r2SCAN meta-GGA gives ThCoP (space group Pnma) a formation enthalpy of -1.0 eV atom⁻¹.
DFT (PBEsol) predicts that Th<sub>2</sub>MgSi<sub>2</sub> (space group P4/mbm) has a formation enthalpy of -0.6 eV atom⁻¹.
vdW-DF-cx gives ScIn<sub>3</sub>Br<sub>6</sub> (space group R-3) a formation enthalpy of -1.1 eV atom⁻¹.
r2SCAN meta-GGA predicts that Pd5ZnSe (space group P4/mmm) has a formation enthalpy of -0.3 eV atom⁻¹.
r2SCAN+rVV10 gives BaCdSb<sub>2</sub> (space group P4/nmm) a formation enthalpy of -0.8 eV atom⁻¹.
r2SCAN+D4 predicts that 1T-TiS2 (space group P-3m1) has a formation enthalpy of -1.5 eV atom⁻¹. In experiments on it, the formation enthalpy is -407 kJ/mol (powder, thermochemical tables of Kubaschewski et al.).
r2SCAN+rVV10 predicts that YP12I3 (space group P-1) has a formation enthalpy of -0.4 eV atom⁻¹.
r2SCAN meta-GGA predicts that Zr6CuGa (space group Pm-3) has a formation enthalpy of -0.2 eV atom⁻¹.
r2SCAN+U gives Li3FeF6 (space group R3) a formation enthalpy of -3.0 eV atom⁻¹.
r2SCAN meta-GGA predicts that ScTaO<sub>3</sub>F<sub>2</sub> (space group Pc) has a formation enthalpy of -3.6 eV atom⁻¹.
r2SCAN meta-GGA predicts that ThCoSi<sub>2</sub> (space group Cmcm) has a formation enthalpy of -0.8 eV atom⁻¹.
r2SCAN+rVV10 gives KGaH<sub>3</sub> (space group P-1) a formation enthalpy of -0.3 eV atom⁻¹.
r2SCAN meta-GGA gives SrHgTl2 (space group P4/mmm) a formation enthalpy of -0.3 eV atom⁻¹.
r2SCAN meta-GGA predicts that Cs<sub>4</sub>BaSb<sub>2</sub> (space group R3m) has a formation enthalpy of -0.7 eV atom⁻¹.
r2SCAN meta-GGA gives ScRhPdSn<sub>2</sub> (space group P3m1) a formation enthalpy of -0.7 eV atom⁻¹.
r2SCAN+rVV10 gives alpha-RbN3 (space group I4/mcm) a formation enthalpy of -0.2 eV atom⁻¹. Experiment gives RbN3 (I4/mcm) a formation enthalpy of -0.4184 kJ/mol (298 K, tabulated standard enthalpy of formation).